Computed values

Crystal, Symmetry, experiment, Functional, Remark, Result
Ta2MoN3, P-6, -, r2SCAN, -, elastic stiffness constant C33 596.4 GPa; elastic stiffness constant C44 155.2 GPa; directionally averaged bare plasma frequency 4.074 eV; unscreened plasma energy in the basal plane 4.162 eV; c-axis Drude plasma frequency 3.893 eV; ρ_0λ averaged over transport directions 12.79 10⁻¹⁶ Ω m²
half-Heusler MgPdSb, -, "Debye temperature 282 K (polycrystal, calorimetric, low-temperature heat capacity)", PET-OMAD-S (machine-learned potential), -, longitudinal sound velocity v_l (polycrystalline) 4.220 km s⁻¹; transverse sound velocity v_t of the polycrystalline aggregate 2.027 km s⁻¹; elastic Debye temperature θ_D 247.9 K
ordered Sc0.5In0.5N, "P4/nmm, No. 129", -, PBEsol, -, formation enthalpy -0.96 eV/atom
ZrW2, Fd-3m, -, AM05, -, average DOS within approximately ±0.2 eV of the Fermi level 0.463 states/eV per atom
BeSO4, I-4, -, PBE0@PBE, -, computed E_g (direct) 10.02 eV
VCoSi, F-43m, -, LDA, -, formation enthalpy -0.65 eV/atom
Na4HI3, Pm-3m, -, PET-OMAD-S (machine-learned potential), -, formation enthalpy -0.98 eV/atom
TaTiRu2, P4/mmm, -, PBEsol, without LO-TO splitting, highest phonon wavenumber at q = 0 (without LO–TO splitting) 276 cm⁻¹